{"formula": "hexagonal LaBr3", "observed": "band gap 5.9 eV", "xc": "HSE06+D3", "calculated smallest valence-to-conduction band separation at the same k-point [eV]": 4.64}
{"formula": "Mg2GeSe4", "sg": "Pnma", "observed": "band gap 2.02 eV (orthorhombic, single crystal)", "xc": "B3LYP", "calculated smallest valence-to-conduction band separation at the same k-point [eV]": 2.80}
{"formula": "rock-salt BaSe", "sg": "Fm-3m", "observed": "volume 35.94 Å³/atom (diffraction)", "xc": "HSEsol", "volume [A^3/atom]": 35.4}
{"formula": "beta-Ag2MoO4", "case": "r²SCAN-relaxed geometry", "observed": "optical gap 3.38 eV (the highest of five samples, the lowest being 3.30 eV, at an unstated temperature, by diffuse reflectance, on a powder)", "xc": "PBE0", "calculated smallest valence-to-conduction band separation at the same k-point [eV]": 4.33}
{"formula": "B20 CoSi", "xc": "r²SCAN+rVV10", "spin magnetic moment μS on the cobalt atom [μ_B]": 0.00}
{"formula": "Cl1 Li1 O4", "sg": "Pnma", "observed": "volume 12.05 Å³/atom (diffraction)", "xc": "r²SCAN0", "volume [A^3/atom]": 11.6}
{"formula": "Mn3 Sn1", "sg": "P6_3/mmc", "observed": "volume 15.77 Å³/atom (diffraction)", "xc": "revPBE+D3", "volume [A^3/atom]": 13.8}
{"formula": "o-SiP", "observed": "volume 20.64 Å³/atom (293 K, diffraction)", "xc": "vdW-DF-cx", "volume [A^3/atom]": 20.1}